Task: estimate the HSE06 hybrid DFT result for Cd4TeSe3 (Pmm2).
Answer: calculated VBM–CBM gap 1.25 eV

Q: What does HSE06 hybrid DFT give for AgSbS (Pnma)?
A: The calculated VBM–CBM gap is 0.82 eV.

Q: What does an optimally tuned hybrid with spin-orbit coupling give for Cu2MgSiSe2S2 (C2)?
A: The calculated VBM–CBM gap is 2.78 eV.

When NaSnP (P63mc) is measured, the optical gap is 0.95 eV (from a Tauc plot for an indirect gap, at an unstated temperature, by diffuse reflectance).
Task: estimate the HSE06+D3 result for NaSnP (P63mc).
Answer: calculated VBM–CBM gap 1.06 eV

Q: What does r2SCAN+rVV10 give for La₂ZrO₅ (Pnma)?
A: The calculated VBM–CBM gap is 4.49 eV.

Task: estimate the r2SCANh result for Hf₂(CN₂)N₂ (P3̄m1).
Answer: calculated VBM–CBM gap 3.47 eV

Experiment gives HfSe3 (P21/m) a band gap of 1.02 eV.
Q: What does an optimally tuned hybrid with spin-orbit coupling give for HfSe₃ (P2₁/m)?
A: The calculated VBM–CBM gap is 1.07 eV.

Task: estimate the r2SCAN meta-GGA result for Sc₂GaTe (P6₃/mmc).
Answer: calculated VBM–CBM gap 0.00 eV

Q: What does DD-r2SCANH with spin-orbit coupling give for ordered Rb₀.₂₅Na₀.₇₅Li₃GeO₄ (I4/m)?
A: The calculated VBM–CBM gap is 7.96 eV.

Task: estimate the HSE06 hybrid DFT result for Sr₃AlO₄F (I4/mcm).
Answer: calculated VBM–CBM gap 5.92 eV

Task: estimate the HSEsol result for ordered AgCd₀.₂₅Zn₁.₇₅InTe₄ (I4̄).
Answer: calculated VBM–CBM gap 1.46 eV

Task: estimate the G0W0 with spin-orbit coupling result for Lu2CdSe4 (Fd-3m).
Answer: calculated VBM–CBM gap 1.88 eV